DFT results

Within GW (G₀W₀@r2SCAN), InAl$_4$P$_2$As$_3$ [No. 119] is found to have a computed widest DOS gap near the Fermi level E$_F$ of 1.897 eV and a computed electronic gap between occupied and empty levels of 1.897 eV. Within r2SCAN0, a neutral Sb vacancy defect in Bi$_2$Sb$_2$SeTe$_5$ [No. 12] (periodic cell with 40 atoms) is found to have a computed widest DOS gap near the Fermi level E$_F$ of 0.546 eV and a computed electronic gap between occupied and empty levels of 0.000 eV. In experiments on CuIn5S4Se4 (phase not stated), the band gap is 1.3 eV (film, spray-pyrolysed). Within r2SCAN+D3(BJ)-ATM, CuIn$_5$S$_4$Se$_4$ [No. 111] is found to have a computed widest DOS gap near the Fermi level E$_F$ of 0.615 eV and a computed electronic gap between occupied and empty levels of 0.615 eV. In the lab, undoped KLaGeS4 (monoclinic, P21) shows a band gap of 3.4 eV. A neutral S interstitial in KLaGeS4 [P21] (28-atom cell) was studied in PBEsol0, where its computed widest DOS gap near the Fermi level E$_F$ equals 4.061 eV and its computed electronic gap between occupied and empty levels equals 4.061 eV. A neutral Na vacancy defect (8-fold site) in cryolite (Na$_3$AlF$_6$) (periodic cell with 40 atoms) was studied in HSE06, where its computed widest DOS gap near the Fermi level E$_F$ equals 9.052 eV, its computed electronic gap between occupied and empty levels equals 0.050 eV, its net spin magnetisation per cell equals 1 Bohr magnetons and its maximum spin magnetic moment on a single atom equals 0.158 Bohr magnetons. Within HISS, a neutral Fe vacancy defect in Ra$_2$FeTaO$_6$ (radium iron tantalum oxide) [No. 225] (periodic cell with 40 atoms) (remark: not the ground state) is found to have a computed widest DOS gap near the Fermi level E$_F$ of 2.455 eV, a computed electronic gap between occupied and empty levels of 0.000 eV, a net spin magnetisation per cell of 18 Bohr magnetons and a maximum spin magnetic moment on a single atom of 4.285 Bohr magnetons. GaAl3P2Sb2 [Cm] was studied in PBEsol+D3, where its computed widest DOS gap near the Fermi level E$_F$ equals 0.542 eV and its computed electronic gap between occupied and empty levels equals 0.542 eV. When LiInS2 (Pna21) is measured, the band gap is 3.56 eV (295 K, optical transmittance). Within r2SCAN-L, orthorhombic LiInS$_2$ is found to have a computed widest DOS gap near the Fermi level E$_F$ of 2.546 eV and a computed electronic gap between occupied and empty levels of 2.546 eV. AgBiSnS$_4$ (silver bismuth tin sulfide) [No. 74] was studied in DD-r2SCANH, where its computed widest DOS gap near the Fermi level E$_F$ equals 0.961 eV and its computed electronic gap between occupied and empty levels equals 0.961 eV. Within HSE06, Cd replacing Ga (site 1 of 2) in In$_3$Ga$_2$Al$_3$As$_8$ (indium gallium aluminum arsenide) [No. 8] (1 out of 6) is found to have a computed widest DOS gap near the Fermi level E$_F$ of 0.988 eV and a computed electronic gap between occupied and empty levels of 0.000 eV. Within HSE06, Pb replacing Ge in Cs$_2$GeSb$_2$ [No. 15] (1 out of 6) is found to have a computed widest DOS gap near the Fermi level E$_F$ of 0.856 eV and a computed electronic gap between occupied and empty levels of 0.856 eV. GeSi4C4Sn [I-4] was studied in DD-r2SCANH, where its computed widest DOS gap near the Fermi level E$_F$ equals 1.854 eV and its computed electronic gap between occupied and empty levels equals 1.854 eV.